First-principles data

| compound | space group | case | measured | functional | remark | result |
|---|---|---|---|---|---|---|
| TiRh$_{4}$Al$_{5}$ | P4/mmm | - | - | DFT-r2SCAN | - | unit cell dimension a 2.955 Å; lattice constant c 15.81 Å; density 7.152 g/cc; mean nearest-neighbor separation 2.593 Å; shortest Al–neighbor distance in the first coordination shell 2.561 Å; longest center-to-vertex distance in the Al coordination polyhedron 2.991 Å |
| NbMo2CrN2 | P4mm | +3% biaxial strain in the (001) plane, other dimensions held | - | DFT-PBEsol | - | strain energy per atom 37.06 meV atom⁻¹; average in-plane normal stress (+ tensile, − compressive) 15.91 GPa |
| TiAg$_{3}$ | I4/mmm | - | - | CHGNet 0.3.0 (machine-learned potential) | - | average volume per atom 18 Å³ per atom |
| Cs$_{2}$CoSeSF | Cm | - | - | DFT-PBEsol | doubtful: it relaxed to a cell whose proportions differ from the given one's by over 8% | average volume per atom 22 Å³ per atom |
| Fe$_{6}$GaGe | P$\bar{6}$m2 | - | - | optB88-vdW | - | total magnetic moment per atom 1.6 Bohr magnetons per atom |
| CaAuP | I$\bar{4}$m2 | - | - | DFT-HSE06 | - | calculated band gap 0.0 eV |
| Ni$_{5}$Cu$_{2}$Sn | I4/mmm | - | - | DFT-PBEsol | - | E$_{form}$ -0.1 eV per atom |
| SrCu$_{2}$O$_{2}$ | I4$_{1}$/amd | biaxial ε$_{∥}$ = +2%, (100) plane | - | DFT (LDA) | - | hole eff. mass (directional harmonic avg.) 0.751 m₀ |
| orthorhombic germanium monosulfide | Pnma | applied [100]–[010] shear of +5.4% | - | optB88-vdW | doubtful: the differences between the cells may be largely numerical noise or rounding | CBM effective mass 0.29 m₀ |
| Pd$_{4}$AuCuSn$_{2}$ | Pmmm | biaxial ε$_{∥}$ = -1.5%, (001) plane | - | SOGGA11 | - | DOS near E$_{F}$ (about ±0.2 eV) 0.578 states/eV per atom; strain energy per atom 3.585 meV atom⁻¹; average in-plane normal stress (+ tensile, − compressive) -2.311 GPa |
| diniobium carbide | P$\bar{3}$m1 | biaxial ε$_{∥}$ = +2.25%, (10$\bar{1}$0) plane | unstrained NbC0.5 (alloy, orthorhombic): band gap = 0 eV (a metal, no gap) | DFT-r2SCAN | - | calculated band gap 0.0 eV |
| Li2TeI6 | R-3 | - | - | DFT (LDA) | doubtful | CBM effective mass 0.79 m₀ |
| MoSSe | - | isolated sheet | - | HSE06@PBE | doubtful | electron affinity (EA) 4.1 eV |
| strontium metaniobate | P$\bar{3}$1m | biaxial ε$_{∥}$ = -1.6%, (0001) plane | unstrained SrNb2O6 (P21/c): volume = 13.18 Å³/atom (diffraction) | DFT-PBEsol | - | average volume per atom 14 Å³ per atom |
| thortveitite-type magnesium pyroarsenate | - | uniaxially strained by +1% along [010] | - | PBEsol0 | - | calculated band gap 6.0 eV |
| Rh$_{4}$Zn$_{3}$Bi | I4/mmm | - | - | DFT-HSE06 | - | calculated band gap 0.0 eV |
| SmIrAl6 | P4/mmm | - | - | SevenNet-0 (machine-learned potential) | not the ground state | average volume per atom 19 Å³ per atom |
| Sb$_{2}$TeO$_{6}$ | Cmce | - | - | DFT-PBEsol | - | average volume per atom 13 Å³ per atom |
| Y$_{5}$Pt$_{4}$ | C2/m | - | - | DFT-r2SCAN | - | density 9.380 g/cc; mean nearest-neighbor separation 2.881 Å; unit cell dimension a 10.43 Å; b 3.784 Å; lattice constant c 11.38 Å; angle β between the conventional lattice vectors a and c 105.2 ° |
| Hg$_{3}$Zn$_{3}$SSe$_{5}$ | P3m1 | biaxial ε$_{∥}$ = +2.4%, (0001) plane | - | Stillinger-Weber (force field) | - | strain energy per atom 10.10 meV atom⁻¹; average in-plane normal stress (+ tensile, − compressive) 2.676 GPa |
| MoCu | Pnma | - | - | PET-OMAD-S (machine-learned potential) | - | average volume per atom 13 Å³ per atom |
| Ga$_{7}$AlSe$_{5}$S$_{3}$ | P3m1 | biaxial ε$_{∥}$ = +1.5%, (0001) plane | - | r2SCAN+D3(BJ) | - | strain energy per atom 4.033 meV atom⁻¹; average in-plane normal stress (+ tensile, − compressive) 1.886 GPa |
| PtCoNi$_{2}$Al$_{4}$ | Amm2 | - | - | DFT-r2SCAN | - | unit cell dimension a 2.987 Å; b 5.779 Å; lattice constant c 11.50 Å; density 8.020 g/cc; mean nearest-neighbor separation 2.496 Å |
| Sc$_{4}$CoPd$_{2}$Zn | R$\bar{3}$m | - | - | DFT-HSE06 | - | DOS near E$_{F}$ (about ±0.2 eV) 0.443 states/eV per atom |